First-principles data

We ran hybrid DFT (HSE06) on InMg2AgSe4 (space group Cm) and found that its calculated minimum vertical gap between the valence and conduction bands is 1.16 eV and its calculated band gap including spin-orbit coupling is 1.14 eV.
When Al2TaTi3C2 (space group P3m1) is calculated with DFT (r2SCAN), the density is 6.00 g cm⁻³, the energy above the lowest-energy combination of other phases is 2 meV atom⁻¹, the E_coh per atom is 6.32 eV/atom and the density of states at the Fermi level is 0.34 per eV per atom.
When molybdenum dibromide dioxide (MoO2Br2) (space group Cc) is calculated with r²SCAN+D4, the density is 4.21 g cm⁻³ and the energy above the lowest-energy combination of other phases is -38 meV atom⁻¹.
We ran r²SCAN+rVV10 on the (103) surface plane of Sc2SrO2 (space group I4/mmm) and found that its surface energy γ is 0.80 J/m2.
We ran DFT (r2SCAN) on the (10-11) surface plane of Fe3MnZr2 (space group P6_3/mmc) and found that its surface energy γ is 2.31 J/m2.
When Al15Mg2Ba2 (space group R-3m) is calculated with r²SCAN+rVV10, the density is 3.19 g cm⁻³, the energy above the lowest-energy combination of other phases is 26 meV atom⁻¹, the E_coh per atom is 3.51 eV/atom and the density of states at the Fermi level is 0.36 per eV per atom.
We ran DFT (r2SCAN) on Ti16C5N3 (space group Cm) and found that its modulus of elasticity in shear is 84 GPa and its E-modulus is 216 GPa.
We ran DFT (r2SCAN) on AgAl31O48 (space group R3) (remark: the magnetic order is undecided) and found that its largest local moment is 0.77 μB, its μ_0M is 0.03 T and its energy change from FM to the most stable non-FM ordering is 0.0 meV per magnetic atom.
We ran DFT (r2SCAN) on InVO4 (space group Cmcm) and found that its calculated band gap is 3.59 eV.
We ran the study of doping limits (r²SCAN+rVV10, against HSE06's band edges) on GaSiSe (space group R-3m) and found that its upper limit of the Fermi level under n-type doping, measured down from the CBM is -0.028 eV and its p-type doping limit relative to the valence band maximum is -0.74 eV.
Experimentally, CuCaGe (Pna21) has a volume of 19.46 Å³/atom (diffraction). We ran DFT (r2SCAN) on CuCaGe (space group P-6m2) and found that its volume per atom is 19.9 Å³ per atom.
We ran the study of adsorption in HSE06+D4 (starting from r²SCAN+rVV10's structures) on the (111) surface plane of AuTlBr4 (space group C2/c) and found that its energy of adsorption of CO from the D4-corrected HSE06 hybrid functional is -0.21 eV.